Re2W3S5Se5 [Cm] was studied in PBE+D3(BJ), where its atomic volume equals 18.8 Å³ per atom. Within revPBE, TiNi4As2 [P42/mnm] is found to have a near-Fermi-level density of states (DOS, window half-width ≈ 0.4 eV) of 0.804 states/eV per atom. Within GGA-PBEsol, ScAl3C3 [P63/mmc] (uniaxial [0001] strain of +0.5%) is found to have a total energy per atom referenced to zero strain of 0.234 meV/atom and a σ (uniaxial, tension positive) of 1.402 GPa. anticotunnite cesium selenide (initial structure: Pnma) was studied in GGA-PBE (remark: doubtful: it includes the strain energy of another functional's geometry), where its energy per atom referenced to the Fdd2 structure equals -62.72 meV/atom. HfSnS4 [P3m1] was studied in HSE06@PBE, where its calculated band gap equals 2.05 eV. Al6P5As [P3m1] (pressurized to 2 GPa) was studied in rSCAN, where its electron band mass equals 0.32 m₀. MoOS [F-43m] was studied in HSE, where its calculated band gap equals 1.47 eV. Within GFN1-xTB (tight binding), ordered Ge0.9Si0.1 [R3m] is found to have an atomic volume of 24.1 Å³ per atom. Experimentally, unstrained BN (phase not stated) has a band gap of 5.9 eV (298 K). w-BN [P63mc] (+1.6% biaxial strain in the (11-20) plane) was studied in GW (G₀W₀@PBE), where its calculated band gap equals 6.65 eV. Within rSCAN, La3Ni2B2N3 [I4/mmm] (-2.4% biaxial strain in the (001) plane) is found to have a near-Fermi-level density of states (DOS, window half-width ≈ 0.2 eV) of 0.443 states/eV per atom. A two-dimensional structure of ZrSnS4 was studied in r²SCAN, where its ionization potential (IP) equals 6.86 eV. WMoSi4 [P2] (+1.5% biaxial strain in the (100) plane) was studied in PBE0 (remark: doubtful: the step to a band edge, which was taken from another method's bands, may not hold here), where its calculated direct band gap equals 1.722 eV. Sr2LuIn [Fm-3m] (on the lattice of Sr2LaIn) was studied in WC, where its near-Fermi-level density of states (DOS, window half-width ≈ 0.2 eV) equals 0.572 states/eV per atom and its average Fermi velocity equals 3.570 10⁵ m/s. As measured, unstrained CuCrO2 (R-3m) has a volume of 10.91 Å³/atom (diffraction). CuCrO2 [C2/m] (+1.6% uniaxial strain along [001]) was studied in GGA-PBEsol, where its atomic volume equals 10.5 Å³ per atom. Within GGA-PBE, PbSnSTe [Pmmn] (uniaxial [001] strain of +2.4%, laterally clamped) (remark: doubtful) is found to have a total energy per atom referenced to zero strain of 3.350 meV/atom. YSc2N3 [Immm] (pressurized to 8 GPa) was studied in PET-OMAD-S (machine-learned potential) (remark: without LO-TO splitting), where its top zone-centre optical mode equals 576 cm^-1. ordered Sn0.25Ge0.25Si0.5O2 [P1] (uniaxial [001] strain of +0.75%) was studied in r²SCAN, where its atomic volume equals 17.9 Å³ per atom. Measurements on CsO3Cl (R3m) find a volume of 19.67 Å³/atom (298 K, diffraction). CsO3Cl [R3m] was studied in r²SCAN+D4, where its atomic volume equals 19.2 Å³ per atom. Within r²SCAN, LuNi2Si2 [I4/mmm] (-3% biaxial strain in (001), no Poisson relaxation) (remark: without LO-TO splitting) is found to have a top zone-centre optical mode of 470 cm^-1. Within r²SCAN, TaMoSe4 [P-6m2] (+3% biaxial strain in the (0001) plane) is found to have a near-Fermi-level density of states (DOS, window half-width ≈ 0.2 eV) of 0.414 states/eV per atom. Measurements on GeSb2Te4 (R-3m) find a formation enthalpy of -79.14 kJ/mol (layered tetradymite-like, 298 K, silver-saturated, extrapolated from 455-505 K, EMF of galvanic cells). hexagonal GST124 [R-3m] was studied in LDA, where its formation energy per atom equals -0.12 eV atom⁻¹. LuFe2B2C [I4/mmm] was studied in PET-OMat-S (machine-learned potential), where its B_0 equals 176 GPa. CoNi2Cu2 [I4/mmm] was studied in GGA-PBEsol, where its formation energy per atom equals 0.10 eV atom⁻¹. CaTaNb2O6 [Amm2] was studied in MACE-MPA-0 (machine-learned potential), where its atomic volume equals 12.7 Å³ per atom. SnWO5 [Pm] was studied in GGA-PBE, where its lowest zone-centre optic mode frequency (negative when imaginary) equals -121.1 cm^-1. NaBiZr2O6 [P4mm] was studied in HSE, where its calculated band gap equals 4.11 eV. AgInSe2 [P4/nmm] (+3% biaxial strain in the (001) plane, other dimensions held) was studied in GGA-PBEsol, where its near-Fermi-level density of states (DOS, window half-width ≈ 0.2 eV) equals 0.322 states/eV per atom and its average of the two in-plane principal stresses (tension taken as positive) equals 3.973 GPa. InCoTeSe [P3m1] was studied in GGA-PBE, where its near-Fermi-level density of states (DOS, window half-width ≈ 0.2 eV) equals 0.391 states/eV per atom and its average Fermi velocity equals 4.593 10⁵ m/s. Experiment gives ZnS (zinc blende, F-43m) a formation enthalpy of -203 kJ/mol, or -1.05 eV/atom (298 K). Within GGA-PBEsol, wurtzite zinc sulfide is found to have a formation energy per atom of -0.81 eV atom⁻¹. 4H-silicon carbide (+1% biaxial strain in (10-10), no Poisson relaxation) was studied in MACE-MPA-0 (machine-learned potential), where its total energy per atom referenced to zero strain equals 3.620 meV/atom and its average of the two in-plane principal stresses (tension taken as positive) equals 5.371 GPa. Fe2PtCo [Pmmm] was studied in GGA-PBEsol, where its mass density equals 12.38 g cm⁻³, its avg. NN distance r_NN equals 2.507 Å, its unit-cell parameter a equals 2.632 Å, its unit cell dimension b equals 3.553 Å, its c lattice constant equals 5.244 Å and its mean Co-site bond distance (CN = 12) equals 2.559 Å. TiHfCN [P4/mmm] (+2.25% biaxial strain in the (001) plane, other dimensions held) was studied in GGA-PBE, where its near-Fermi-level density of states (DOS, window half-width ≈ 0.2 eV) equals 0.309 states/eV per atom, its average Fermi velocity equals 6.439 10⁵ m/s, its total energy per atom referenced to zero strain equals 21.89 meV/atom and its average of the two in-plane principal stresses (tension taken as positive) equals 13.46 GPa.